Computed values

Calculations on SrTaO3 (space group Imma) with HSE06 yield a formation enthalpy of -2.9 eV per atom.

With PBEsol on HSE06 bands with spin–orbit coupling, we obtain for ordered Sc0.5In0.5N (space group R-3m) (at 3 GPa) an electron mobility averaged over all directions at 300 K of 119.4 cm² V⁻¹ s⁻¹, a basal-plane component of the electron mobility tensor at 300 K of 117.4 cm² V⁻¹ s⁻¹, an electron mobility along the c axis at 300 K of 123.3 cm² V⁻¹ s⁻¹, an orientation-averaged mobility of holes at 300 K of 176.5 cm² V⁻¹ s⁻¹, a basal-plane hole mobility at 300 K of 226.4 cm² V⁻¹ s⁻¹ and a μ_h along c at 300 K of 76.64 cm² V⁻¹ s⁻¹.

With LDA, we obtain for Cs2ZnCl2Br2 (space group I4/mmm) (remark: without LO-TO splitting) a maximum zone-center phonon frequency (no LO-TO splitting) of 187 cm⁻¹.

Calculations on ordered In0.75Al0.25Sb0.5As0.5 (space group Pmm2) with PBEsol yield a longitudinal acoustic velocity (polycrystalline average) of 3.971 km s⁻¹, a transverse sound velocity v_t of the polycrystalline aggregate of 2.151 km s⁻¹ and a θ_D^el of 230.4 K.

With HSE06, we obtain for ordered Mg0.2Cd0.4Zn0.4O (space group R3m) (-1% equibiaxial strain in (10-10)) a softest optical mode frequency at q = 0 (negative if unstable) of 35.05 cm⁻¹.

Calculations on hexagonal gallium(II) sulfide (under +2.25% shear between [1-100] and [11-20]) with rVV10 (remark: without LO-TO splitting) yield a maximum zone-center phonon frequency (no LO-TO splitting) of 343 cm⁻¹. Measurements on unstrained GaS (layered hexagonal, P63/mmc) find a highest zone-centre phonon of 359 cm⁻¹ (Raman spectroscopy).

With r2SCAN, we obtain for SrPt3Cu2 (space group P6/mmm) a density ρ of 12.72 g cm⁻³, a mean nearest-neighbour distance of 2.671 angstrom, a lattice constant a of 5.425 angstrom, a c-axis lattice parameter of 4.097 angstrom and an average of the 18 shortest interatomic distances from the Sr site of 3.310 angstrom.

With r2SCAN+D3(BJ)-ATM+SOC, we obtain for Sc6Bi3TeSe2 (space group C2/m) a formation enthalpy of -1.2 eV per atom.

Calculations on distrontium cuprate (Sr2CuO3) (space group Immm) (-2% equibiaxial strain in (010)) with HSE06 yield a softest optical mode frequency at q = 0 (negative if unstable) of 121.6 cm⁻¹.

With PBEsol+D3(BJ), we obtain for MgCd2Zn3Te6 (space group P3m1) a mean atomic volume of 31 A^3/atom.

Calculations on BaZn2AlSn (space group I4mm) with HSE06 (remark: without LO-TO splitting) yield a maximum zone-center phonon frequency (no LO-TO splitting) of 259 cm⁻¹.

Calculations on TiCrN2 (space group P4/mmm) with LDA yield a mean atomic volume of 9 A^3/atom.

With GFN1-xTB (tight binding), we obtain for rhombohedral tungsten disulphide (under +2.4% shear between [11-20] and [1-100]) a softest optical mode frequency at q = 0 (negative if unstable) of 306.6 cm⁻¹.

With LDA, we obtain for Ca3NBi (space group P63/mmc) a formation enthalpy of -1.4 eV per atom.

With r2SCAN, we obtain for ferroelectric lithium tantalate (remark: doubtful) a lattice thermal conductivity in the c direction at 300 K of 8.689 W/(m·K). Experiment gives it a thermal conductivity of 4.4 W/(m K) (trigonal).

Calculations on Cs2TiBr6 (space group Fm-3m) (on the lattice of Cs2ZrBr6) with PBEsol yield a softest optical mode frequency at q = 0 (negative if unstable) of 30.79 cm⁻¹, a mean clamped-ion dielectric constant of 3.852, a directionally averaged long-wavelength refractive index of 1.963 and a birefringence n_∥ − n_⊥ relative to the optic axis of 0.000.

With LDA, we obtain for beryllium sulphide (BeS) (space group P4_2/mnm) (remark: without LO-TO splitting) a maximum zone-center phonon frequency (no LO-TO splitting) of 650 cm⁻¹.

With r2SCAN+D4, we obtain for Li2HgBr4 (space group I-42m) (at 1 GPa) (remark: without LO-TO splitting) a maximum zone-center phonon frequency (no LO-TO splitting) of 349 cm⁻¹.

Calculations on LaYCo (space group Immm) (uniaxially strained by +1.6% along [100], zero transverse strain) with r2SCAN (remark: without LO-TO splitting) yield a maximum zone-center phonon frequency (no LO-TO splitting) of 178 cm⁻¹.

Calculations on Ru2AlCu (space group R-3m) with PBEsol yield a bulk elastic modulus of 224 GPa.

Calculations on CoAuNi (space group I4mm) with PET-OMat-S (machine-learned potential) yield a mean atomic volume of 13 A^3/atom.

With PBEsol, we obtain for Cs2Ag3H5 (space group C2/m) a reciprocal of the direction-averaged inverse hole effective mass of 0.916 m0.

With PET-MAD-S 1.6 (machine-learned potential), we obtain for Al2SiS (space group I-42d) (uniaxially strained by +1% along [100]) a mean atomic volume of 22 A^3/atom.

Calculations on BaInCu2 (space group R3m) with r2SCAN yield a formation enthalpy of -0.2 eV per atom.